compound & symmetry & system & theory & remark & result & measured \\
\hline
SiGe7 & Amm2 & +2% uniaxial strain along [010] & PBE & without LO-TO splitting & maximum zone-center phonon frequency (no LO-TO splitting) 365 1/cm & - \\
zirconium vanadium boride (Zr$_3$VB$_4$) & Pm, #6 & - & PET-OMat-S (machine-learned potential) & - & formation enthalpy -0.7 eV/atom & - \\
LaVSe$_2$Te$_2$ & P$\bar{6}$m2, #187 & - & r²SCAN & doubtful: it includes the strain energy of another functional's geometry & formation enthalpy -0.9 eV/atom & - \\
indium aluminum gallium antimonide (In$_4$AlGaSb$_6$) & P3m1, #156 & -1.6% equibiaxial strain in (0001) & PET-MAD-S 1.6 (machine-learned potential) & - & cell volume per atom 32 A^3/atom & - \\
palladium rhenium telluride (PdReTe$_4$) & P$\bar{3}$m1, #164 & at a pressure of 3 GPa & rev-vdW-DF2 & - & cell volume per atom 24 A^3/atom & - \\
intermetallic Co$_5$Ag$_2$Cu & P3m1, #156 & -0.75% equibiaxial strain in (0001) & PBEsol & - & a 2.564 angstrom; length of lattice vector c 16.97 angstrom; volumetric mass density 9.863 g/cc; average distance from each atom to its closest neighbor 2.472 angstrom; minimum first-shell coordination distance d$_{min}$ of Co 2.391 angstrom; longest Co–neighbour distance in the first coordination sphere 2.747 angstrom & - \\
AlGaB$_2$N$_4$ & Amm2, #38 & - & r²SCAN & - & cell volume per atom 8 A^3/atom & - \\
ordered AlP$_{0.25}$As$_{0.75}$ & Cm, #8 & -1.5% equibiaxial strain in (001) & PBE0@PBE & - & calculated bandgap energy 2.9 eV & - \\
Ti$_2$CSi & R$\bar{3}$m, #166 & - & PBEsol & - & cell volume per atom 13 A^3/atom & - \\
zirconium molybdenum nitride (ZrMo$_3$N$_4$) & P2/m, #10 & - & MACE-MPA-0 (machine-learned potential) & without LO-TO splitting & maximum zone-center phonon frequency (no LO-TO splitting) 586 1/cm & - \\
In$_3$Al$_4$As$_3$Sb$_4$ & R3m, #160 & - & PBE0 & - & calculated bandgap energy 0.7 eV & - \\
manganese gold aluminum carbide (Mn$_6$AuAlC$_2$) & P4/mmm, #123 & - & PBEsol & - & bulk modulus K 207 GPa & - \\
Cd$_3$S$_2$Se & C2/m, #12 & -1.2% equibiaxial strain in (001) & HSE06@PBE & - & calculated E$_g$^dir 0.673 eV & - \\
indium gallium zinc oxide (InGaZnO$_4$) & R3m, #160 & - & r²SCAN & - & electron effective mass m* 0.21 m₀ & InGaZnO4 (amorphous): electron mass 0.34 m_e \\
lithium silver chloride (LiAgCl$_2$) & R$\bar{3}$m, #166 & uniaxial strain ε = -3% along [0001] & r²SCAN & - & calculated E$_g$^dir 3.610 eV & - \\
O$_3$I & - & 2D form & vdW-DF-C09 & - & ionization potential (IP) 8.1 eV & - \\
BaPtZnGa & R3m & - & PET-OMAD-S (machine-learned potential) & without LO-TO splitting & maximum zone-center phonon frequency (no LO-TO splitting) 200 1/cm & - \\
silver indium telluride (AgIn$_5$Te$_8$) & C2, #5 & - & PBEsol & doubtful: the gap is so narrow that the bands may be crossed or inverted & calculated bandgap energy 0.1 eV & AgIn5Te8 (alloy, I-42m): band gap 0.99 eV (UV-vis absorption) \\
silver cadmium indium sulfide (AgCd$_2$InS$_4$) & Pmn2$_1$, #31 & - & TPSS & doubtful: it includes the strain energy of another functional's geometry & formation enthalpy -0.5 eV/atom & - \\
ScLaBiFeO$_6$ & R3, #146 & - & SevenNet-l3i5+D3(BJ) (machine-learned potential) & - & frequency of the lowest Γ-point optical mode (negative values denote imaginary frequencies) 90.10 1/cm & - \\
ordered In$_{0.5}$Ga$_{0.5}$N & P$\bar{4}$m2, #115 & - & PBE+D4 & - & frequency of the lowest Γ-point optical mode (negative values denote imaginary frequencies) 144.0 1/cm & - \\
yttrium scandium gallium nitride (YSc$_2$Ga$_2$N$_5$) & Imm2, #44 & - & PW91 & - & calculated E$_g$^dir 1.018 eV & - \\
ScGe$_2$SbTe$_5$ & P3m1, #156 & - & GLLB-SC & - & calculated E$_g$^dir 0.728 eV & - \\
ordered Ga$_{0.5}$Al$_{0.5}$Te & - & 2D form, -0.8% equibiaxial in-plane strain & PBEsol+SOC & doubtful & ionization potential (IP) 5.1 eV & - \\
intermetallic Ru$_2$Co$_2$PdNi$_3$ & Pmm2, #25 & - & PBEsol & - & cell volume per atom 12 A^3/atom & - \\
Zr2TiSSe5 & Cm & at 2 GPa & r2SCAN+D3(BJ) & - & a 13.39 angstrom; b 3.656 angstrom; length of lattice vector c 8.616 angstrom; volumetric mass density 5.350 g/cc; average distance from each atom to its closest neighbor 2.564 angstrom; minimum first-shell coordination distance d$_{min}$ of Se 2.563 angstrom & - \\
HgBrI & P$\bar{4}$m2, #115 & - & SevenNet-l3i5+D3(BJ) (machine-learned potential) & without LO-TO splitting & maximum zone-center phonon frequency (no LO-TO splitting) 140 1/cm & HgBrI (alloy, Cmc21): highest zone-centre phonon 226 cm⁻¹ (Raman spectroscopy) \\
CdAl3 & P-6m2 & - & LDA & doubtful & mean density of states in a window of roughly ±0.2 eV centred on E$_F$ 0.303 states/eV per atom; mean Fermi velocity ⟨v$_F$⟩ 10.86 10⁵ m/s & - \\
manganese bromide (MnBr$_2$) & - & 2D form & PBEsol & not the ground state & calculated bandgap energy 1.3 eV & - \\
Cd$_4$SSe$_2$Te & Cm, #8 & -3% strain along [010], no Poisson relaxation & PBE & - & reciprocal of the direction-averaged inverse hole effective mass 0.150 m₀; σ (uniaxial, tension positive) -2.209 GPa & - \\
lithium tungsten iron oxide (Li$_2$WFe$_3$O$_8$) & Cc, #9 & - & PBE+U & - & a 6.009 angstrom; b 10.43 angstrom; length of lattice vector c 9.800 angstrom; angle between the a and c axes of the conventional cell 90.80 deg & - \\
hcp Ni & - & - & PBEsol & without LO-TO splitting & maximum zone-center phonon frequency (no LO-TO splitting) 306 1/cm & - \\